* cubic HfFeIrZn intermetallic (F-43m, No. 216): PBEsol+SOC magnetic moment per atom 0.2 μ_B/atom
* tetragonal AgFeO2 (silver iron oxide) (I-42d, No. 122): PBEsol+SOC magnetic moment per atom 0.0 μ_B/atom
* cubic Mn2FeGa intermetallic (F-43m, No. 216), (001) in-plane biaxial strain of -2%: HSE06 hybrid DFT magnetic moment per atom 2.8 μ_B/atom [experiment: unstrained Mn2FeGa (tetragonal Heusler (D0_22-type), I4/mmm): saturation moment per atom 0.1775 μB (5 K, magnetometry)]
* tetragonal Ru2Co3Ag intermetallic (P4/mmm, No. 123): r2SCAN meta-GGA magnetic moment per atom 1.1 μ_B/atom